MnNaAs in No. 129, +6.75% [110]/[001] shear strain; LDA+U; maximum site-projected spin moment: 4.229 μ_B [lab value: unstrained MnNaAs (P4/nmm): ordered moment = 4.01 μB (powder, for Mn, 14 K, neutron diffraction)]